Formula & Space group & System & experiment & Functional & Remark & Result \\
\hline
coesite (O$_{2}$Si) & - & -1.2% (100) biaxial strain & unstrained O2Si (C2/c): volume = 11.38 Å³/atom (diffraction) & BKS (force field) & - & volume 11.4 A^3/atom \\
AgO$_{3}$Sb & C2/m & - & - & PBEsol & without LO-TO splitting & top zone-centre optical mode 622 1/cm \\
CuGaIrZn & F-43m & - & - & HSE06 & - & DOS near E$_{F}$ (about ±0.2 eV) 0.313 states/eV per atom; Fermi-surface average of v$_{F}$ 10.10 10⁵ m/s \\
F$_{6}$MnTi & P-1 & - & - & HSE06 & - & calculated E$_{g}$ 3.97 eV \\